| Formula | Symmetry | System | Functional | Remark | Result | experiment |
|---|---|---|---|---|---|---|
| C2 Li1 O2 | C2/m | - | DD-PBE0 | - | computed minimum vertical band gap 5.986 eV | - |
| magnesium cadmium beryllium telluride MgCd₂Be₂Te₅ | I-4m2 | - | DFT-PBEsol | - | computed minimum vertical band gap 1.548 eV | - |
| SrZrN2 | R-3m | - | HLE17 | - | computed minimum vertical band gap 1.296 eV | - |
| S1 Te5 Zn6 | Cm | (001)-plane biaxial strain: +2% | DFT (LDA) | - | computed minimum vertical band gap 0.549 eV | - |
| C3 Si2 Ti1 | P3m1 | under 15 GPa | M06-2X | - | computed minimum vertical band gap 4.118 eV | - |
| strontium zirconium lead oxide Sr₄ZrPb₃O₁₂ | P-1 | - | DFT-r2SCAN | - | computed minimum vertical band gap 1.694 eV | - |
| Cl1 F1 I1 La1 | R3m | (0001)-plane biaxial strain: +0.75% | TPSSh | - | computed minimum vertical band gap 4.052 eV | - |
| NbVO5 | Pmn21 | +2.4% biaxial strain in the (001) plane | DSH | - | computed minimum vertical band gap 4.863 eV | - |
| ordered Mg₀.₄Cd₀.₄Hg₀.₂Te | Imm2 | (100)-plane biaxial strain: +1.6% | ωB97X | doubtful: the k-mesh, or the interpolation on it, may be too coarse | computed minimum vertical band gap 6.273 eV | - |
| HgMg3SeTe3 | P3m1 | - | AK13 | - | computed minimum vertical band gap 1.529 eV | - |
| potassium lithium cadmium telluride KLiCdTe₂ | I-4m2 | keeping the KLiMgTe₂ lattice | DFT-HSE06 | - | computed minimum vertical band gap 2.200 eV | - |
| ordered W₀.₇₅Mo₀.₂₅S₀.₇₅Se₁.₂₅ | P3m1 | under 4.5 GPa | TASK | - | computed minimum vertical band gap 1.129 eV | - |
| SiZr2TiO8 | Cmm2 | - | GW (G₀W₀@HSE06) | - | computed minimum vertical band gap 4.406 eV | - |
| ordered Mg₀.₂₅Cd₀.₇₅Se | R3m | - | DD-RSH-CAM | - | computed minimum vertical band gap 2.450 eV | - |
| rock-salt CsF | Fm-3m | +2.25% biaxial strain in the (001) plane | HSE06@PBE | - | computed minimum vertical band gap 7.587 eV | - |
| ordered Sc₀.₂₅Al₀.₇₅N | Amm2 | under 10 GPa | DFT-HSE06 | - | computed minimum vertical band gap 4.470 eV | - |
| Ba2SrPbSe4 | P2/m | +0.75% biaxial strain in the (001) plane | DFT (LDA) | - | computed minimum vertical band gap 2.254 eV | - |
| N2 O2 S2 Se1 | C2/c | under 1 GPa | optB86b-vdW | - | computed minimum vertical band gap 1.411 eV | - |
| magnesium silver zirconium selenide MgAg₂ZrSe₄ | I-42m | - | DFT-HSE06 | - | computed minimum vertical band gap 2.568 eV; hole effective mass mh* harmonically averaged over directions 1.431 m0 | - |
| ordered CdS₀.₈₇₅Se₀.₁₂₅ | P3m1 | - | rev-vdW-DF2 | - | computed minimum vertical band gap 0.621 eV | - |
| potassium lead hafnium telluride K₂PbHfTe₄ | P2/m | under 0.5 GPa | DD-PBE0 | - | computed minimum vertical band gap 0.964 eV | - |
| S1 Se1 Zr1 | Pnma | - | DFT-HSE06 | - | computed minimum vertical band gap 1.520 eV | - |
| magnesium lanthanum copper phosphide MgLaCuP₂ | P3m1 | keeping the MgYCuP₂ lattice | HSEsol | - | computed minimum vertical band gap 1.636 eV | - |
| CsRb3Se2 | P-4m2 | on the lattice of CsRb3S2 | r2SCAN+D3(BJ) | - | computed minimum vertical band gap 2.341 eV | - |
| potassium mercury telluride K₂HgTe | Fm-3m | - | rSCAN | - | computed minimum vertical band gap 2.073 eV | - |
| rubidium gallium germanide RbGaGe | P6₃/mmc | - | DFT-HSE06 | - | computed minimum vertical band gap 0.760 eV | - |
| ordered Si₀.₅Ge₀.₅ | Amm2 | - | DFT-HSE06 | - | computed minimum vertical band gap 1.138 eV | - |
| LaScO3 | Imma | - | DFT-HSE06 | - | computed minimum vertical band gap 5.610 eV | LaScO3 (Pnma): band gap 6.0 eV (onset of optical conductivity) |
| Br1 Cl2 Na1 | P6₃/mmc | - | DFT-HSE06 | - | computed minimum vertical band gap 3.190 eV | - |
| fluorite-type barium bromide | Fm-3m | - | DFT-PBEsol | - | computed minimum vertical band gap 4.672 eV | - |
| cesium mercury telluride Cs₂HgTe₂ | I4/mmm | - | DFT-PBEsol | - | computed minimum vertical band gap 1.650 eV | - |
| S1 Te1 Tl1 | P1 | (001)-plane biaxial strain: +2.25% | WC | - | computed minimum vertical band gap 0.643 eV | - |